Simulation summary

PET-OMat-S (machine-learned potential) predicts that ZnHg2MgTe4 in P3m1 (remark: without LO-TO splitting) has a top zone-centre optical mode of 248 cm^-1.
DFT-PBEsol gives AuPt2Hf in I4/mmm ((001) biaxial strain, ε_∥ = +1%, ε_⊥ = 0) (remark: without LO-TO splitting) a top zone-centre optical mode of 144 cm^-1.
PET-MAD-S 1.6 (machine-learned potential) predicts that Hg6S2Te3Se in Cm (using the Cd6S2Te3Se cell parameters) (remark: without LO-TO splitting) has a top zone-centre optical mode of 248 cm^-1.
SevenNet-l3i5 (machine-learned potential) gives Ga2NiRhCa in I-4m2 (remark: without LO-TO splitting) a top zone-centre optical mode of 257 cm^-1.
DFT-HSE06 gives alpha-Ti in P6_3/mmc ((10-10) biaxial strain, ε_∥ = +2.4%, ε_⊥ = 0) (remark: without LO-TO splitting) a top zone-centre optical mode of 177 cm^-1.
DFT-HSE06 predicts that Hf2W3 in R-3m (on the lattice of Ti2W3) (remark: without LO-TO splitting) has a top zone-centre optical mode of 213 cm^-1.
PET-MAD-S 1.6+D3(BJ) (machine-learned potential) gives Cr2S3Se in P3m1 (at 4 GPa) (remark: without LO-TO splitting) a top zone-centre optical mode of 527 cm^-1.
rVV10 gives SnVHfS6 in R3 (remark: without LO-TO splitting) a top zone-centre optical mode of 340 cm^-1.
DFT-PBEsol predicts that AlMg4 in Immm (remark: without LO-TO splitting) has a top zone-centre optical mode of 246 cm^-1.
DFT-PBEsol gives SnCaO3 in R-3 (under biaxial strain of +1% in the (0001) plane) (remark: without LO-TO splitting) a top zone-centre optical mode of 591 cm^-1.
DFT-HSE06 predicts that Cs4BaSr3Bi4 in I-42m (-0.8% biaxial strain in the (001) plane) (remark: without LO-TO splitting) has a top zone-centre optical mode of 134 cm^-1.
DFT-PBEsol predicts that Nb2NaKO6 in Pm (under biaxial strain of -2.25% in the (001) plane) (remark: without LO-TO splitting) has a top zone-centre optical mode of 869 cm^-1.
vdW-DF2 gives trigonal Se in P3121 (remark: doubtful: it relaxed to a cell whose proportions differ from the given one's by over 8%; without LO-TO splitting) a top zone-centre optical mode of 198 cm^-1. In the lab, it shows a highest zone-centre phonon of 237 cm⁻¹ (trigonal selenium, single crystal, A1, Raman).
DFT-HSE06 gives PtSi in P4/nmm (remark: without LO-TO splitting) a top zone-centre optical mode of 405 cm^-1.
DFT-HSE06 gives Zn2Ni3Cr in P4/mmm (remark: without LO-TO splitting) a top zone-centre optical mode of 282 cm^-1.
SOGGA gives GaIrS in Pmn2_1 (remark: without LO-TO splitting) a top zone-centre optical mode of 439 cm^-1.
DFT-r2SCAN gives Ba3Lu4O9 in R32 (+5.4% shear strain between [11-20] and [1-100]) (remark: without LO-TO splitting) a top zone-centre optical mode of 692 cm^-1.
DFT-HSE06 predicts that Ti3SiC in Pm-3m (remark: without LO-TO splitting) has a top zone-centre optical mode of 721 cm^-1.
DFT-PBEsol predicts that Co3KCs2Se6 in C2/m (under biaxial strain of +1.2% in the (100) plane) (remark: without LO-TO splitting) has a top zone-centre optical mode of 266 cm^-1.
PBE0+SOC gives NbIrPb in F-43m (remark: without LO-TO splitting) a top zone-centre optical mode of 186 cm^-1.
r²SCAN+D3(BJ) predicts that HfSe3 in P2_1/m (remark: without LO-TO splitting) has a top zone-centre optical mode of 294 cm^-1. As measured, HfSe3 (P21/m) has a highest zone-centre phonon of 296 cm⁻¹ (Ag diatomic Se-Se stretch, Raman).
PET-MAD-S 1.6+D3(BJ) (machine-learned potential) predicts that cinnabar (HgS) (under biaxial strain of +0.8% in the (11-20) plane) (remark: without LO-TO splitting) has a top zone-centre optical mode of 337 cm^-1. As measured, unstrained HgS (P3121) has a highest zone-centre phonon of 342 cm⁻¹ (Raman and infrared spectroscopy).
BEEF-vdW predicts that BiAsSe in C2/m (1.5 GPa) (remark: without LO-TO splitting) has a top zone-centre optical mode of 213 cm^-1.
PET-OMat-S (machine-learned potential) gives In2SrP2 in R-3m (remark: without LO-TO splitting) a top zone-centre optical mode of 270 cm^-1.